DFT results

Experimentally, SrB2O4 (Pbcn) has a volume of 12.26 Å³/atom (293 K, diffraction).
Task: estimate the r²SCAN result for SrB2O4 in No. 9.
Answer: volume 11.1 Å³ per atom

Q: What does r²SCAN+rVV10 give for K2RbOI in No. 123?
A: The volume is 30.6 Å³ per atom.

Q: What does r²SCAN give for Mn2CrTi in No. 225?
A: The volume is 13.9 Å³ per atom.

Q: What does r²SCAN give for PaCaO2N in No. 140?
A: The volume is 15.2 Å³ per atom.

Q: What does r²SCAN give for BaCN2 in No. 62?
A: The volume is 19.7 Å³ per atom.

Task: estimate the r²SCAN result for CrRuIrAl in F-43m.
Answer: volume 13.3 Å³ per atom

Q: What does r²SCAN+U give for Nb4Mn6MgO18 in No. 143?
A: The volume is 11.8 Å³ per atom.

Experiment gives MnNi3 (Pm-3m) a volume of 11.60 Å³/atom (diffraction).
Q: What does r²SCAN give for MnNi3 in I4/mmm?
A: The volume is 11.2 Å³ per atom.

Task: estimate the r²SCAN+rVV10 result for N2H8SnP4O13 in No. 2.
Answer: volume 10.5 Å³ per atom

Q: What does r²SCAN+U give for HfNiZnO4 in No. 74?
A: The volume is 11.5 Å³ per atom.

Task: estimate the r²SCAN result for ScCuSrSe3 in No. 63.
Answer: volume 22.7 Å³ per atom

Task: estimate the r²SCAN result for Fr2KCmF6 in No. 87.
Answer: volume 22.6 Å³ per atom

Task: estimate the r²SCAN+U result for thallium purple bronze Mo6TlO17.
Answer: volume 15.7 Å³ per atom

Task: estimate the r²SCAN result for YPdTeO6 in P-31c.
Answer: volume 12.8 Å³ per atom

Task: estimate the r²SCAN+rVV10 result for AlRb3As2 in No. 72.
Answer: volume 33.6 Å³ per atom

Q: What does r²SCAN give for UMgPb2O6 in No. 14?
A: The volume is 14.1 Å³ per atom.

Q: What does r²SCAN give for Sr2Zn2In3 in Cmcm?
A: The volume is 27.2 Å³ per atom.

Task: estimate the r²SCAN result for Cs2BaPu3O12 in P-1.
Answer: volume 18.1 Å³ per atom

Measurements on KAg3MnC6N6 (P312) find a volume of 19.88 Å³/atom (293 K, diffraction).
Task: estimate the r²SCAN result for KAg3MnC6N6 in No. 149.
Answer: volume 19.1 Å³ per atom

Q: What does r²SCAN give for IrCoCaAs2 in No. 119?
A: The volume is 17.7 Å³ per atom.

Q: What does r²SCAN give for Zn2Ir2LaB in No. 123?
A: The volume is 16.4 Å³ per atom.

Q: What does r²SCAN give for In3Pd12Mn in No. 123?
A: The volume is 15.7 Å³ per atom.

Task: estimate the r²SCAN result for Cd3UO6 in R-3.
Answer: volume 14.5 Å³ per atom

Q: What does r²SCAN give for PtPd4MnP in No. 123?
A: The volume is 14.9 Å³ per atom.

Q: What does r²SCAN give for PbIrRbH6 in No. 156?
A: The volume is 14.3 Å³ per atom.

Task: estimate the r²SCAN+U result for CeAsO3 in No. 14.
Answer: volume 14.4 Å³ per atom

Task: estimate the r²SCAN+U+rVV10 result for Ti2NaI6 in No. 5.
Answer: volume 35.5 Å³ per atom

Task: estimate the r²SCAN result for ZrFe4Ge6 in I-42m.
Answer: volume 14.8 Å³ per atom

Q: What does r²SCAN give for Al5Ag6Mg in No. 65?
A: The volume is 16.6 Å³ per atom.

Task: estimate the r²SCAN result for Fe7B3 in P63mc.
Answer: volume 9.6 Å³ per atom

Task: estimate the r²SCAN result for Al5TlAc5 in No. 187.
Answer: volume 29.4 Å³ per atom

Task: estimate the r²SCAN+rVV10 result for Pt2Ba3Sb3 in No. 63.
Answer: volume 31.2 Å³ per atom